Computed values

In the lab, MnAs (P63/mmc) shows a = 3.71, c = 5.69 Å (NiAs type). HSE06+D3 predicts that α-MnAs [P63/mmc] has a lattice parameter along the a axis of 3.748 Å and a c-axis lattice parameter of 5.850 Å.
DD-r²SCANH with spin-orbit coupling gives orthorhombic palladium diselenide (r²SCAN-relaxed geometry) a theoretical Eg^dir of 1.34 eV.
HSEsol predicts that inverse spinel copper ferrite [No. 74] has a lattice parameter along the a axis of 5.756 Å, a cell parameter along the b axis of 5.711 Å and a c-axis lattice parameter of 8.737 Å.
Measurements on Mg3Sb2 (P-3m1) find a formation enthalpy of -68 kcal/mol, or -0.59 eV/atom. optB88-vdW predicts that Mg3Sb2 [P-3m1] has a formation energy from the elements of -0.4 eV atom⁻¹.
When AlPt (P213) is measured, a = 4.864 Å (cubic chiral B20 (FeSi type), 300 K, powder XRD). r²SCAN0 gives B20 AlPt a lattice parameter along the a axis of 4.850 Å.
Experiment gives AgBr (Fm-3m) a highest zone-centre phonon of 79 cm⁻¹ (290 K, far-infrared reflection). MS2 predicts that rock-salt AgBr [Fm-3m] (remark: without LO-TO splitting) has a highest optical phonon frequency at Γ of 81 cm^-1.
PBE0 predicts that orthorhombic perovskite sodium manganese trifluoride has a theoretical E_gap of 5.7 eV.
optB88-vdW gives CeVO4 [I41/amd] a m_spin(Ce) of 0.75 Bohr magnetons.